Mo3WS8 (space group Imm2), +1% biaxial strain in the (010) plane / PBE+D3(BJ) / hole mass (harmonic mean over directions): 0.657 m_e / energy relative to the unstrained cell: 2.834 meV/atom / mean in-plane stress, positive in tension: 2.775 GPa
WC-type tantalum monocarbide / MACE-MPA-0 (machine-learned potential) / lowest optical phonon at the zone centre (negative if imaginary): 354.1 cm⁻¹
L12 Cu3Au (space group Pm-3m) / revPBE / volume: 13.9 Å³ per atom [experiment: volume = 13.08 Å³/atom (diffraction)]
SrAl2TiO6 (space group R32, no. 155) / PW91 / formation energy: -2.83 eV per atom
Ta3Nb3CN5 (space group Cm, no. 8), (001) biaxial strain, ε = +1.6% / MACE-MPA-0 (machine-learned potential) / energy relative to the unstrained cell: 10.05 meV/atom / mean in-plane stress, positive in tension: 8.962 GPa
GdTl3 (space group Pm-3m, no. 221) / GGA-PBE / net magnetic moment: 1.75 μB per atom
MgSnPbBr6 (space group P312), at 2 GPa / GGA-PBEsol (remark: without LO-TO splitting) / highest zone-center phonon frequency: 234 cm⁻¹
SnGe2Si3N8 (space group Pm, no. 6), -3% [100] uniaxial strain / HSE06@PBE / computed band gap: 3.95 eV
Mo2ReS5Se, nanosheet, strained +1.6% along both in-plane axes / GGA-PBEsol (remark: doubtful) / density of states within about 0.2 eV of the Fermi level: 0.322 states/eV per atom
SnSeTe, nanosheet / GGA-PBE (remark: doubtful) / work function: 5.14 eV
AgCr11O17 (space group R3m, no. 160) / PBE+U / volume: 12.7 Å³ per atom
Fe3CoPtNi (space group P3m1, no. 156), (0001) biaxial strain, ε = -2.25% / LDA (remark: doubtful) / shortest distance from Pt to its first shell of neighbours: 2.517 Å
Sn3GeSi2N8 (space group Pm, no. 6), at 4 GPa / LDA (remark: doubtful) / hole mass (harmonic mean over directions): 1.576 m_e
Pb2SSe, nanosheet / HSE06@PBE (remark: doubtful) / electron affinity: 2.86 eV
Hf3Zr2TiN6 (space group C2/m, no. 12), +3.6% [001] uniaxial strain / r²SCAN / lattice constant a: 9.974 Å / lattice constant b: 4.478 Å / lattice constant c: 6.625 Å / density: 10.10 g/cm³ / mean distance to the nearest neighbour: 2.224 Å / shortest distance from Hf to its first shell of neighbours: 2.202 Å
PbSnS2 (space group Cm, no. 8), (010) biaxial strain, ε = -3% / PET-MAD-S 1.6 (machine-learned potential) / volume: 25.0 Å³ per atom